DFT results

Within r2SCAN+rVV10, SrCa3Se4 in P-3m1 is found to have a mean atomic volume of 27.3 A^3/atom.
Within r²SCAN, Y4CuZn3 in Im-3m is found to have a mean atomic volume of 22.2 A^3/atom.
Ni₅AlGe in P4/mmm was studied in r²SCAN, where its mean atomic volume equals 11.9 A^3/atom.
Within HSE06, Tl₃InO₆ in R-3 is found to have a mean atomic volume of 14.2 A^3/atom.
Within r2SCAN+U, WAs₂O₇ in P2₁/c is found to have a mean atomic volume of 16.5 A^3/atom.
Pb₂Ta₂O₇ in Cmmm was studied in r2SCAN+rVV10, where its mean atomic volume equals 12.8 A^3/atom.
BeTiN₂ in Pna2₁ was studied in r2SCANh, where its mean atomic volume equals 9.6 A^3/atom.
Within r2SCAN+rVV10, Mg27Te16Se7S4 in R3m is found to have a mean atomic volume of 29.6 A^3/atom.
Within r²SCAN, ordered Hf₀.₇₅Zr₀.₂₅Ni in Pmm2 is found to have a mean atomic volume of 16.1 A^3/atom.
Within r2SCANh, NaSn₂As₃ in Cmc2₁ is found to have a mean atomic volume of 29.7 A^3/atom.
SrOsAl₄ in Pmma was studied in r²SCAN, where its mean atomic volume equals 20.2 A^3/atom.
ScTe3 in P-3m1 was studied in r2SCAN+D4, where its mean atomic volume equals 31.3 A^3/atom.
Within r²SCAN, Cs₅YV₂O₈Te in P6₃/mmc is found to have a mean atomic volume of 29.3 A^3/atom.
PbF₃ in P4₂/mcm was studied in HSE06+D3, where its mean atomic volume equals 15.8 A^3/atom.
NaAgSiS₃ in C222₁ was studied in r2SCAN+rVV10, where its mean atomic volume equals 21.8 A^3/atom.
Within r²SCAN, Li₁₀Sr₅Ge₄SiO₂₀ in P1 is found to have a mean atomic volume of 11.8 A^3/atom.
Hf₁₁Au₆N₆ in Cmcm was studied in r²SCAN, where its mean atomic volume equals 15.2 A^3/atom.
BaLa₇SbAs₅S₂ in Pmma was studied in r2SCAN+rVV10, where its mean atomic volume equals 29.9 A^3/atom.
Within r²SCAN, Ba₂SF₂ in P-3m1 is found to have a mean atomic volume of 25.0 A^3/atom.
Within GGA-PBEsol, Sc₁₅VRu₈OsPt₇ in R3m is found to have a mean atomic volume of 16.2 A^3/atom.
Experimentally, La2C3 (I-43d) has a volume of 17.14 Å³/atom (diffraction). Pu2C3-type La₂C₃ was studied in r²SCAN, where its mean atomic volume equals 17.2 A^3/atom.
YIn₃₀MoSe₄₀S₈ in P1 was studied in r2SCAN+rVV10, where its mean atomic volume equals 25.1 A^3/atom.
Ca₂Rh₂In in Immm was studied in r²SCAN, where its mean atomic volume equals 21.9 A^3/atom.
Al36IrB11N48 in P1 was studied in r²SCAN, where its mean atomic volume equals 9.7 A^3/atom.